Computed values

PBE+D3 run on Li₃Cd [Fm-3m, #225], (110) surface, 9.3 Å film (remark: doubtful: it includes the strain energy of another functional's geometry) finished: surface energy = 0.9 J m⁻²
MACE-MPA-0 (machine-learned potential) run on HfZrN₂ [P-6m2, #187], (11-20) surface, 6.3 Å film finished: surface energy = 2.2 J m⁻²
PBE+D3(BJ) run on 1T-hafnium diselenide [P-3m1, #164] finished: volume per atom = 24 Å³/atom
rev-vdW-DF2 run on In₃NP₂ [P3m1, #156], S_N, 1 in 4 finished: calculated energy gap between occupied and unoccupied states = 0.000 eV
PBE+D3 run on GaAl₄P₃As₂ [Cm, #8], Vac_As× (next to 1 Al and 3 Ga), 30-atom cell, from the pure elements (remark: doubtful: it includes the strain energy of another functional's geometry) finished: energy of formation = 3.1 eV
revTPSS run on B2 iron rhodium [Pm-3m, #221] finished: largest atomic spin magnetic moment = 3.210 Bohr magnetons [measured: ordered moment = 3 μB (CsCl structure, for Fe, neutron scattering)]
PBEsol run on scheelite-type hafnium silicate [I4₁/a, #88] finished: calculated band-gap energy = 4.9 eV [measured: HfSiO4 (amorphous): band gap = 6.0 eV]
PBE+D3(BJ) run on HfSeS [P3m1], sheet, 1 layer finished: calculated minimum vertical band gap = 1.600 eV
PBE run on NiS (nickel(II) sulfide) [P-3m1, #164] finished: lattice constant a = 3.451 Å, lattice constant c = 5.190 Å
LDA run on WMoTe₄ [Cm, #8], freestanding sheet, 1 layer finished: EA = 4.1 eV
LDA run on TiWSi₄ [F222, #22], (110) surface, 6.0 Å film finished: calculated band-gap energy = 0.0 eV
LDA run on MgZnF4 [Cmmm], neutral Zn-on-Mg antisite, 24-atom cell finished: average outward relaxation of the first-neighbor shell around the defect = 0.035 Å, displacement d_max of the most displaced host atom = 0.058 Å
PET-MAD-S 1.6+D3(BJ) (machine-learned potential) run on Y₉Sc₂InN₁₂ [C2/m, #12], Sc_Y× (site 3 of 4), 24-atom cell, from the pure elements finished: energy of formation = -0.1 eV
PBEsol run on RuCoSi₂ [P2₁, #4], (001) surface, 4.6 Å film finished: surface energy = 2.2 J m⁻²
PBE+D3(BJ) run on MoSSe [P-3m1, #164], freestanding sheet, 1 layer (remark: doubtful) finished: ionization potential (IP) = 6.0 eV
PBEsol run on Fe₃Ni₂ [C2/m, #12], (100) surface, 5.7 Å film finished: work function φ = 4.7 eV